Computed values

Crystal  Symmetry  Case  Method  Remark  Computed band gap [eV]  lab value
K2CdGe  Cmcm  at 2 GPa  r²SCAN50  -  2.04  -
Ti4S5Te3  P3m1  -  MGGAC  -  0.00  -
ordered HgSe0.6Te0.4  Imm2  at 1 GPa  optB88-vdW  -  0.00  -
La2PdAs2  P6_3/mmc  +3% biaxial strain in the (0001) plane, other dimensions held  r2SCAN  doubtful: the gap is so narrow that the bands may be crossed or inverted  0.02  -
Mg3Hg3Se5Te  P3m1  -  PBEsol0  -  0.83  -
V3Co4Ge2Si2  Immm  -  BLYP  -  0.00  -
MoF6  Im-3m  at 6 GPa  RS-DDH  -  8.52  -
RhCo2Ir2Al5  P4/mmm  on the lattice of RhCo2Ni2Al5  HSE06  -  0.00  -
Ba3Sc2Cu2O5S2  I4/mmm  +1% biaxial strain in the (110) plane  LAK  -  2.16  unstrained Ba3Sc2Cu2O5S2 (I4/mmm): band gap 3.27 eV (powder, diffuse reflectance)
ordered Cd0.5Hg0.5S  R3m  -  HSE06  -  1.08  -
FePt12In3  P4/mmm  -  r2SCAN  -  0.00  -
HfVPt2Se8  P2/m  no spin  HSE06+D3(BJ)  -  0.00  -
LiAlO2  P6_3/mmc  at 4 GPa  MS-B86bl  -  4.55  -
C2H6N10O2  P-1  at 4.5 GPa  HSE06+D3  -  4.30  -
CaPb2S3  I4/mmm  -  HSEsol  -  1.44  -
Pd2AgCu2In  P-6m2  at 16 GPa  HSE12s  -  0.00  -
Pd2HfGe2  I4/mmm  -  PBEsol  -  0.00  -
AgGaSeSO8  Cm  -  B1WC  -  3.44  -
Zn2SnGeW2O12  P-3  -  M11  -  9.37  -
Na6Si2O7  P2/c  -1% biaxial strain in the (001) plane  GW (G0W0 from r²SCAN)  -  6.08  -
trigonal GeSb4Te7  -  +2.25% shear strain between [11-20] and [1-100]  LDA  doubtful: the gap is so narrow that the bands may be crossed or inverted  0.03  GeSb4Te7 (amorphous): optical gap 0.5 eV (film, optical transmission)
NiPd3InSn  P3m1  -  PBEsol  -  0.00  -
C8H7BrSe2  P-1  -  HSE06+D3  -  1.74  -
Sc2ZnSb4  P-4m2  +1.6% biaxial strain in the (001) plane, other dimensions held  PBEsol  -  0.00  -